DFT results

formula & space group & system & method & result & observed \\
\hline
defect chalcopyrite CdIn2Te4 & I-4 & - & r2SCAN+rVV10 & calculated Kane parameter E$_{p}$ for the transition across the lowest direct bandgap 7.40 eV; calculated absorption onset relative to the band gap 0.08 eV & - \\
ReB2-type osmium diboride & - & - & anisotropic Eliashberg theory in PBEsol & superconducting critical temperature T$_{c}$ (anisotropic Migdal–Eliashberg) 6.8 K & OsB2 (Pmmn): superconducting temperature = 2.1 K (by heat capacity, on a single crystal) \\
gallium selenide (GaSe) & No. 187 & - & r2SCAN+rVV10 & effective hole mass m$_{h}$* along the direction of largest mass 1.60 m_e; energy separation to the next band at the valence band maximum 1.30 eV; smallest splitting between the lowest and next conduction bands near the conduction band minimum 0.04 eV; smallest separation ΔE$_{min}$ to the next band for near-edge hole states 1.10 eV; mean conduction-band effective mass parallel to the layers 0.25 m_e & hole mass = 1.1 m_e (epsilon (AB stacking), in the basal plane, 85 K, ARPES) \\
Zr$_{3}$TcOs$_{2}$ & No. 164 & - & r2SCAN meta-GGA & volume per atom 17.5 Å^3/atom & - \\
YNi$_{2}$Sb$_{2}$ & No. 129 & - & r2SCAN meta-GGA & highest zone-centre vibrational wavenumber excluding the longitudinal-optical (LO) shift 254 cm^-1; frequency of the lowest-lying optical mode -27 cm^-1 & - \\
Pr$_{2}$MgAg$_{3}$Au$_{4}$ & No. 166 & - & r2SCAN meta-GGA & density 10.91 g/cc; total density of states (TDOS) at E$_{F}$ 0.448 per eV per atom & - \\
NaAsF6 & Pn-3 & - & r2SCAN+rVV10 & volume per atom 14.0 Å^3/atom & - \\
Rb$_{2}$SeCl$_{4}$ & No. 123 & - & r2SCAN+rVV10 & magnetic moment 0.00 Bohr magnetons per atom & - \\
HgHfF$_{6}$ & No. 87 & - & HSE06 hybrid DFT & calculated min. direct gap 6.41 eV & - \\
L12 PdPt$_{3}$ & - & - & PBEsol with the coupling to phonons & γ 26.18 mJ/(mol K²) & - \\
Cs$_{2}$Cu$_{2}$TiTe$_{4}$ & No. 21 & temperature: 300 & Boltzmann equation in r2SCAN+rVV10 & isotropically averaged lattice contribution to the thermal conductivity at 300 K (vdW-corrected r2SCAN) 1.35 W m-1 K-1 & - \\
BaAu2O4 & Cmmm & - & r2SCAN meta-GGA & magnetic moment 0.00 Bohr magnetons per atom & - \\